DFT results

Neutral antisite Te on the Sb sublattice (site 1 of 3) in BiSb3SeTe5 [Cm] (30-atom cell, from the pure elements) was studied in r²SCAN+rVV10 (remark: doubtful), where its E_f equals 1.08 eV.
Sn2SiGeO8 [Pmmm] was studied in DFT-LDA, where its reciprocal of the direction-averaged inverse hole effective mass equals 1.670 m₀.
Within DFT-LDA, a sheet of 4H-NbSe2 [P-6m2] (2 layers) is found to have a DOS within ~0.2 eV of E_F of 0.865 states/eV per atom.
VPt3Se8 [P-3m1] was studied in PBE+D3(BJ), where its atomic volume equals 20.0 Å³ per atom.
Within SevenNet-0 (machine-learned potential), yttria [P21/m] is found to have an atomic volume of 14.1 Å³ per atom. In the lab, Y2O3 (Ia-3) shows a volume of 15.07 Å³/atom (298 K, diffraction).
An Ag substitutional in fcc scandium (1 in 27) was studied in LDA (VWN) (remark: doubtful: the k-mesh, or the interpolation on it, may be too coarse), where its DOS within ~0.4 eV of E_F equals 1.770 states/eV per atom.
Within DFT (PBEsol), Nb on the Ti site in STO [Amm2] (25% Nb) is found to have a theoretical largest E_g near the Fermi energy of 2.057 eV and a theoretical energy gap between occupied and unoccupied states of 0.000 eV. Measurements on undoped SrTiO3 (cubic perovskite, Pm-3m) find a band gap of 3.2 eV.
B2 NiAl [Pm-3m] was studied in DFT-LDA, where its atomic volume equals 11.2 Å³ per atom. In experiments on it, the volume is 11.96 Å³/atom (diffraction).
ZrWC2 [P-6m2] was studied in DFT (PBEsol), where its atomic volume equals 11.5 Å³ per atom.
The (100) facet of CdHgS2 [Pmn21] (6.3 Å film) was studied in r2SCAN meta-GGA, where its electron affinity (EA) equals 4.16 eV.
The (001) facet of bcc tantalum (4.9 Å film) was studied in DFT (PBEsol), where its workfunction equals 3.84 eV. As measured, it has a work function of 4.15 eV (single crystal, (001) face).
Cs2PtClF5 [I4mm] was studied in PET-MAD-S 1.6 (machine-learned potential), where its Θ_D (elastic) equals 149.5 K.
Si on the B site in a sheet of boron phosphide (1 in 16) was studied in DFT (PBE), where its unit-cell parameter a equals 3.230 Å, its thickness between the outermost atoms equals 1.111 Å, its mean dopant-site bond length (CN = 3) equals 2.216 Å and its areal strain based on area per atom equals 0.923 %.
Within PET-MAD-S 1.6+D3(BJ) (machine-learned potential), Y4Ga3AlN8 [Pm] is found to have an atomic volume of 14.7 Å³ per atom.
Within HSE03, a neutral Ga vacancy defect in a sheet of InGaSe2 (48-atom cell) (remark: doubtful) is found to have a net magnetic moment of the simulation cell (spin only) of 1 μB.
A two-dimensional crystal of Sb2Se2Te [R3m] (3 layers) was studied in PBE+D3(BJ) (remark: doubtful), where its VBM depth below vacuum equals 4.32 eV.
The (110) facet of Li2ClF [P4/mmm] (9.5 Å film) was studied in r²SCAN+D3(BJ) (remark: doubtful: it includes the strain energy of another functional's geometry), where its specific surface energy equals 0.08 J/m².
A sheet of orthorhombic GeS [Pnma] (1 layer) was studied in rev-vdW-DF2, where its energy of cleavage equals 0.51 J/m².
ZrSi4GeN8 [I-4] was studied in DFT (PBEsol) (remark: doubtful), where its reciprocal of the direction-averaged inverse hole effective mass equals 2.196 m₀.
The (110) facet of FePtNi2 [Pmmm] (4.2 Å film) was studied in DFT (PBEsol), where its specific surface energy equals 2.05 J/m².
Within PBE+D3(BJ), MoSTe [R3m] is found to have a unit-cell parameter a of 3.326 Å, a c lattice constant of 19.12 Å, a crystal density of 6.950 g/cc, an avg. NN distance r_NN of 2.516 Å and an average interlayer distance d of 6.374 Å.
The (110) facet of MgCdS2 [P4/mmm] (15.9 Å film) was studied in r2SCAN meta-GGA, where its electron affinity (EA) equals 4.22 eV.
Within PET-MAD-S 1.6 (machine-learned potential), Pt3Au2Cu [C2/m] is found to have a softest optical mode frequency at q = 0 (negative if unstable) of 56.08 1/cm.
A neutral Si-on-C antisite in CSi3 [P-4m2] (32-atom cell) was studied in DFT (PBEsol), where its average outward relaxation of the first-neighbor shell around the defect equals 0.347 Å and its maximum displacement of a host atom from its unrelaxed position equals 0.350 Å.